Calculated properties

crystal; symmetry; system; functional; remark; result; measured
GeS2 (germanium disulphide); -; sheet, in-plane εxx = εyy = +0.8%; DFT-PBE; -; "E_strain 0.749 meV/atom; average in-plane stress σ2D (+ tensile, − compressive) 0.556 N/m"; -
BiSbO4; Cmmm; -0.8% biaxial strain in the (001) plane; DFT-PBEsol; without LO-TO splitting; highest Γ-point phonon frequency 702 cm^-1; unstrained BiSbO4 (C2/c): highest zone-centre phonon = 783 cm⁻¹ (powder, Raman)
AlN (aluminium nitride); -; -; HSEsol; -; calculated VBM–CBM gap 5.44 eV; band gap = 6.2 eV (wurtzite, 298 K)
W3VCN3; P3m1, No. 156; in the unit cell of NbW3CN3; DFT-PBE; -; electronic density of states near the Fermi level (within about 0.2 eV) 0.484 states/eV per atom; -
Zr3Sn; Fm-3m; -; DFT-PBE; -; "electronic density of states near the Fermi level (within about 0.2 eV) 1.455 states/eV per atom; average Fermi velocity 2.306 10⁵ m/s"; -
MoCSi; I4mm, No. 107; (001)-plane biaxial strain: +3%; DFT (r2SCAN); -; atomic volume 13.2 Å³/atom; -
PtSnS4; P-3m1, No. 164; (0001)-plane biaxial strain: +1.5%; mBJ; -; calculated direct band gap 1.641 eV; -
AlLaBaO4; I4mm, No. 107; in the unit cell of SrLaAlO4; HSE06@PBE; -; calculated VBM–CBM gap 4.32 eV; -
Sc2AlP3; P-6m2; at 7.5 GPa; PET-OMAD-S (machine-learned potential); -; atomic volume 16.6 Å³/atom; -
ordered Hg0.5Zn0.5S0.5Se0.5; P3m1, No. 156; +1.6% equibiaxial strain in (0001), other strain components zero; hybrid DFT (HSE06); -; calculated VBM–CBM gap 0.78 eV; -
Ag3In4; I4/mmm; -0.75% uniaxial strain along [001]; DFT-PBEsol; -; atomic volume 21.3 Å³/atom; -
PbSn3S2Se2; -; sheet; DFT-PBE; doubtful; electron affinity 3.28 eV; -
stannite Cu2CdGeSe4; I-42m; -1.2% biaxial strain in the (001) plane; DFT (LDA); -; atomic volume 22.0 Å³/atom; -
TiS; P-6m2; +2% uniaxial strain along [0001], other dimensions held; PET-OMAD-S (machine-learned potential); -; "E_strain 5.944 meV/atom; uniaxial stress σ (positive in tension) 6.464 GPa"; -
Ti2ZrPb3O9; P4mm, No. 99; -; PW91; -; effective mass of electrons 0.78 m_e; -
In2Sc2YN5; R3m, No. 160; -; DFT-PBE; -; hole effective mass (harmonic mean over directions) 0.416 m_e; -
Ti4CN3; Cmmm; +3.6% uniaxial strain along [001]; DFT (LDA); -; calculated VBM–CBM gap 0.00 eV; -
AgCuCl2; R3m; -; MS2; -; atomic volume 22.3 Å³/atom; -
ordered AlP0.5As0.5; P3m1, No. 156; -; DFT-PBEsol; -; "single-crystal elastic constant C33 158.9 GPa; single-crystal elastic constant C44 33.28 GPa; Hill-averaged Poisson ratio 0.279; Vickers hardness (empirical model) 6.185 GPa; polycrystalline longitudinal sound velocity 6.600 km s⁻¹; transverse sound velocity vt of the polycrystalline aggregate 3.652 km s⁻¹"; -
RuAu4; R-3m; +1.5% biaxial strain in the (0001) plane; DFT-PBE; -; "electronic density of states near the Fermi level (within about 0.2 eV) 0.658 states/eV per atom; spin polarization near EF -2.35 %; maximum site-projected spin moment 0.987 μB; avg. in-plane stress (+ = tension) 2.854 GPa"; -
AlMn3Mg2Se8; R-3m, No. 166; -; DFT (r2SCAN); -; "electronic density of states near the Fermi level (within about 0.4 eV) 0.299 states/eV per atom; spin polarization near EF 99.82 %; maximum site-projected spin moment 3.866 μB"; -
NiCo2Fe; C2/m, No. 12; -; EAM (force field); -; lowest zone-center optical phonon frequency (negative if imaginary) 122.0 cm^-1; -
Co7Mn4Sm3B4; Cmmm, No. 65; -; DFT-PBE; -; atomic volume 12.6 Å³/atom; -
ordered In0.75Ga0.25Te; I422, No. 97; (001)-plane biaxial strain: +1.5%; PET-MAD-S 1.6 (machine-learned potential); -; atomic volume 32.9 Å³/atom; -
WZ gallium monoarsenide; -; -; LAK; -; "Hill-averaged shear modulus GH 47.18 GPa; Young's modulus E in the Hill approximation 114.2 GPa; single-crystal elastic constant C11 136.6 GPa; single-crystal elastic constant C12 44.57 GPa; single-crystal elastic constant C13 18.09 GPa"; GaAs (F-43m): shear modulus = 46.6 GPa, Young's modulus = 119 GPa (single crystal)
AlGa5As6; P3m1, No. 156; -; DFT (LDA); -; atomic volume 22.5 Å³/atom; -
Mn2ZnSe4; Fd-3m, No. 227; (001)-plane biaxial strain: -1%; CHGNet 0.3.0 (machine-learned potential); -; atomic volume 21.8 Å³/atom; -
ordered W0.5Mo0.5S1.5Se0.5; P3m1, No. 156; -; HSEsol; -; calculated direct band gap 2.231 eV; -
Al2W3Nb3; Pmm2, No. 25; -; PET-MAD-S 1.6 (machine-learned potential); -; atomic volume 16.3 Å³/atom; -
GeCrTe3; -; sheet; MS2; -; electron affinity 4.68 eV; -
Pt7Co6Fe; P4/mmm, No. 123; -; DFT (r2SCAN); -; "electronic density of states near the Fermi level (within about 0.4 eV) 0.809 states/eV per atom; spin polarization near EF -62.64 %; maximum site-projected spin moment 3.283 μB"; -
ordered VS1.5Te0.5; P3m1, No. 156; in the unit cell of Mo2S3Te; optB88-vdW; -; net magnetization 0.23 Bohr magnetons per atom; -